Simulation summary

formula & space group & case & theory & remark & result & experimental value \\
\hline
SbInO3 & Pna21 & - & SCAN+rVV10 & doubtful: it includes the strain energy of another functional's geometry & energy of formation -1.60 eV per atom & - \\
ZnLuGaSe2STe & P1 & - & HISS & - & lowest optical phonon at the zone centre (negative if imaginary) 49.48 cm⁻¹ & - \\
Hf$_3$SSe$_2$Te$_3$ & P3m1 & biaxially strained by -1.5% in the (0001) plane & MN12-SX & - & theoretical band gap 0.00 eV & - \\
Pd3PtPb4 & Pm & - & GAM & - & theoretical band gap 0.00 eV & - \\
Pt$_5$Ag$_3$ & R-3m & using the Pt$_5$Pd$_3$ cell parameters & r2SCAN+D3(BJ) & - & density of states within about 0.2 eV of the Fermi level 0.624 states/eV per atom & - \\
TaPd & P4/nmm & uniaxial strain ε = -0.8% along [100] & HSE06 & - & theoretical band gap 0.00 eV & - \\
Hg$_2$Mg$_2$S$_3$Se & Pmm2 & using the Cd$_2$Mg$_2$S$_3$Se cell parameters & AM05 & - & theoretical band gap 0.90 eV & - \\
Nb$_3$B$_4$ & Immm & - & PET-OMAD-S (machine-learned potential) & - & volume 10.3 Å³ per atom & volume = 10.97 Å³/atom (diffraction) \\
Cs$_2$Na$_2$Mg$_4$SbAs$_3$ & I4mm & - & PET-MAD-S 1.6 (machine-learned potential) & - & shear modulus (Hill average) 12.90 GPa; Young's modulus (Hill average) 32.40 GPa; highest zone-centre vibration of the computed cell 338.3 cm⁻¹; energy of mixing from CsNaMg2Sb2 and CsNaMg2As2 in the P4mm structure -3.947 meV/atom; Poisson's ratio (Hill average) 0.256 & - \\
Hf$_2$PtS$_6$ & P-3m1 & uniaxial strain ε = -1% along [11-20] & TASK & - & theoretical smallest direct gap 2.066 eV & - \\
ZnGaAlS$_2$O$_2$ & C2 & - & r2SCAN & - & hole mass (harmonic mean over directions) 0.705 m_e; highest zone-centre vibration of the computed cell 705.1 cm⁻¹; energy of mixing from ZnGaAlS4 and ZnGaAlO4 in the I-4 structure 75.47 meV/atom & - \\
TiRuTe & F-43m & - & HSE06 & - & theoretical band gap 1.69 eV & - \\
ordered Mg$_{0.25}$Zn$_{0.75}$S & P-43m & biaxially strained by -3% in the (001) plane & r2SCAN & - & volume 19.8 Å³ per atom & - \\
Bi3SbP4S4 & P1 & - & PET-MAD-S 1.6+D3(BJ) (machine-learned potential) & - & energy of formation -0.11 eV per atom & - \\
Ti$_4$NbC$_4$ & I4/m & - & HSE06 & without LO-TO splitting & top optical phonon 691 cm⁻¹ & - \\
PtS & P4$_2$/m & (001) plane strained biaxially by +1.5%, remaining dimensions unchanged & GFN1-xTB (tight binding) & without LO-TO splitting & top optical phonon 349 cm⁻¹ & - \\
Mg2ZnCd2O5 & Imm2 & - & r2SCAN+D3(BJ)-ATM & doubtful & mean electronic relative permittivity 4.141; long-wavelength refractive index (mean over directions) 2.035 & - \\
Pt$_4$Pd$_4$MgCd & C2/m & - & PET-OMat-S (machine-learned potential) & - & elastic Debye temperature 259.6 K & - \\
Sr$_2$MgWO$_6$ & P-1 & - & r2SCAN & - & theoretical smallest direct gap 3.472 eV & Sr2MgWO6 (I4/m): band gap = 3.6 eV (powder, diffuse reflectance) \\
ordered Cs$_{1.5}$Li$_{1.5}$Sb & R-3m & - & MACE-MPA-0 (machine-learned potential) & - & elastic constant C44 8.18 GPa; Poisson's ratio (Hill average) 0.287; longitudinal speed of sound in a polycrystal 2.600 km/s; transverse speed of sound in a polycrystal 1.421 km/s; elastic Debye temperature 138.1 K & - \\
rutile VO$_2$ & P4$_2$/mnm & +2% axial strain along [110] at fixed cross-section & LAK & - & net moment 0.33 μB per atom & - \\
Rb$_2$VI$_3$F & Immm & - & r2SCAN & - & volume 34.1 Å³ per atom & - \\
TaGeSb & P4/nmm & - & r2SCAN & - & resistivity from phonons at 300 K (in the basal plane) 40.01 μΩ cm; resistivity from phonons at 300 K (along c) 74.28 μΩ cm; electron-phonon coupling constant λ 0.265; electrons' mean free path at 300 K 7.994 nm & - \\
CuAlS2 & P63/mmc & +1.2% uniaxial strain along [11-20] & r2SCAN+D3(BJ)-ATM & without LO-TO splitting & top optical phonon 506 cm⁻¹ & unstrained CuAlS2 (I-42d): highest zone-centre phonon = 446 cm⁻¹ (single crystal, 300 K, Raman scattering) \\